Computed values

With r2SCAN+rVV10, we obtain for FeMn3Ge2F12 in C2 a calculated bandgap of 1.16 eV. Calculations on Pb6PtSr in P4/mmm with MACE-MPA-0 (machine-learned potential) yield a lowest Γ-point phonon frequency excluding acoustic modes (imaginary reported as negative) of 19.26 cm-1. Calculations on Sc5HfMn4 in P4/mmm with MGGAC yield a density of states within about 0.2 eV of the Fermi energy of 1.009 states/eV per atom, a spin polarisation near the Fermi level of -15.55 % and a maximum atom-resolved spin moment of 3.989 μB. Calculations on Mo3HfN4 in C2/m ([001] axis strained by -3%, remaining dimensions unchanged) with r2SCAN yield a calculated bandgap of 0.00 eV. Calculations on SbP3Se6 in P21/m with r2SCAN+D3(BJ) yield an electron effective mass m* of 0.25 mₑ. Calculations on Al2ZnSe4 in R-3m (+3% biaxial strain parallel to (0001)) with rev-vdW-DF2 yield a mean atomic volume of 24.7 Å³/atom. As measured, unstrained Al2ZnSe4 (I-4) has a volume of 23.58 Å³/atom (diffraction). With vdW-DF2, we obtain for Y2Ba2O5 in C2/m a directionally averaged hole effective mass (harmonic mean) of 1.415 mₑ. Calculations on PbTe2 in I4/mcm with HSE06 yield a ΔEf of -0.27 eV/atom. With PET-OMat-S (machine-learned potential), we obtain for Y2MnZrS6 in R3 (-1.6% biaxial strain in the (10-10) plane) a mean atomic volume of 22.6 Å³/atom. Calculations on Al4Cu5Pt in P3m1 (-1.2% biaxial strain parallel to (0001)) with r2SCAN (remark: doubtful) yield a density of states within about 0.2 eV of the Fermi energy of 0.283 states/eV per atom. With HSE06, we obtain for Y4Rh3Pt in P4/mmm a density of states within about 0.2 eV of the Fermi energy of 0.346 states/eV per atom. Calculations on ordered Si0.5Ge0.25Sn0.25 in Pmm2 with PET-OMAD-S (machine-learned potential) (remark: without LO-TO splitting) yield a highest Γ-point phonon frequency of 448 cm-1.